AlBe2CuO4 (space group P-3m1, no. 164) by DD-r2SCANH with spin-orbit coupling -> computed Eg 4.48 eV
TaBiCs5O3 (space group Cmc21, no. 36), non-spin-polarized by r2SCAN+rVV10 -> volume per atom 40.0 Å^3/atom
TlTcFe2 (space group Cmcm, no. 63) by DFT (r2SCAN) (remark: the magnetic order is undecided) -> highest magnetic moment on any atom 2.99 μB, magnetic polarization J 0.98 T, unsigned degree of spin polarisation at EF 24 %, energy of the lowest non-ferromagnetic order relative to the ferromagnetic state 0.0 meV per magnetic atom
half-Heusler CuMgSb (space group F-43m, no. 216), H_i by DFT (r2SCAN) -> binding energy of an extra hydrogen atom to the host lattice -1.52 eV, excess volume of the cell with one added H atom over the pristine cell 8.6 Å³, change in total magnetic moment of the cell on adding one H atom 0.00 μB
NbSc3CN3 (space group I-43m, no. 217) by DFT (r2SCAN) -> net spin moment 0.00 μB/atom
ReRbO4(1 0 0) surface (space group Pnma, no. 62) by r2SCAN+rVV10 -> surface energy σ 0.36 J/m^2
ZnCuNi2 (space group Pmma, no. 51) by DFT (r2SCAN) -> volume per atom 11.2 Å^3/atom
GaOF (space group Pmmn), (001) surface by r2SCAN+rVV10 -> VBM depth below vacuum (semi-local functional) 8.48 eV, electron affinity χ from a semilocal functional 4.65 eV
reidite (ZrSiO4) (space group I41/a, no. 88) by DFT (r2SCAN) -> volume per atom 9.8 Å^3/atom [lab value: volume 9.81 Å³/atom (diffraction)]
Hg2Rh4PrB2 (space group P6/mmm, no. 191) by DFT (r2SCAN) -> compression modulus 123 GPa
Re5W3Zr4(1 1 3) surface (space group Amm2, no. 38) by DFT (r2SCAN) -> surface energy σ 3.12 J/m^2
Ca3SrLi6P2N8 (space group P-3m1, no. 164) by DFT (r2SCAN) -> ΔHf -0.97 eV per atom
OsLa2O5 (space group I4/m, no. 87) by DFT-PBEsol -> compression modulus 143 GPa
SrBi12Sc10ZrO36 (space group P1) by DFT (r2SCAN) -> theoretical density 7.33 g/cm³, cohesive energy 5.47 eV per atom
Ra2P2S6 (space group P-1, no. 2) by r2SCAN+rVV10 -> net spin moment 0.00 μB/atom
Al2MgTe4 (space group I-4, no. 82) by r2SCAN+rVV10 -> ΔHf -0.69 eV per atom
NiSmO3 (space group R-3, no. 148) by r2SCAN+U -> volume per atom 10.8 Å^3/atom [lab value: NiSmO3 (Pnma): volume 10.96 Å³/atom (diffraction)]
Bi35In35CdO (space group Pm, no. 6) by r2SCAN+rVV10 -> volume per atom 30.3 Å^3/atom
Sc4Zr2Nb4GeC8 (space group P2/m) by DFT (r2SCAN) -> volume per atom 13.8 Å^3/atom
Ni2Fe3Mn3Zr4 (space group P-6m2, no. 187) by DFT (r2SCAN) -> ΔHf -0.21 eV per atom
CdSHBr(10-11) surface (space group P63mc, no. 186) by r2SCAN+rVV10 (remark: may be polar) -> surface energy σ 0.72 J/m^2
LaSiC6(0 0 1) surface (space group Pmmn, no. 59) by r2SCAN+D4 -> surface energy σ 0.22 J/m^2
Mo14V13AuO77 (space group R3, no. 146) by r2SCAN+rVV10 -> theoretical density 3.95 g/cm³, decomposition energy ΔEd (compound minus competing phases) 115 meV/atom, cohesive energy 5.63 eV per atom
MoMgRa2O6 (space group Fm-3m, no. 225) by DD-r2SCANH with spin-orbit coupling -> offset of the lowest direct gap above the band gap computed with DD-r²SCANH 0.14 eV
PbTb2O (space group P4/nmm, no. 129) by DFT (r2SCAN) -> ΔHf -2.06 eV per atom
Ir7Ca4Ge6 (space group Im-3m, no. 229) by DFT (r2SCAN) -> compression modulus 140 GPa
BiAlWO6 (space group P21/c) by DFT (r2SCAN) -> computed smallest direct gap 3.05 eV
Zr3CsN4 (space group R-3m, no. 166) by a learned potential, on slabs that it relaxed and DFT didn't -> Wulff area fraction of the main facet family from slabs relaxed with a machine-learning potential but not with DFT 66 %, elongation of the equilibrium crystal shape from slabs relaxed with a machine-learned potential rather than DFT 1, Wulff particle sphericity Ψ (surface slabs relaxed by a machine-learning force field, not DFT) 0.61
CuSr4Li7Si4O16 (space group P-4, no. 81) by DFT (r2SCAN) -> volume per atom 11.2 Å^3/atom
TaAlCd2O6 (space group R3, no. 146) by DFT (r2SCAN) -> volume per atom 11.8 Å^3/atom
Hf2Sc4N5 (space group C2/m, no. 12) by DFT (r2SCAN) -> compression modulus 195 GPa
V10FeAl (space group P-3m1) by DFT (r2SCAN) -> highest magnetic moment on any atom 1.81 μB, magnetic polarization J 0.00 T, unsigned degree of spin polarisation at EF 0.00 %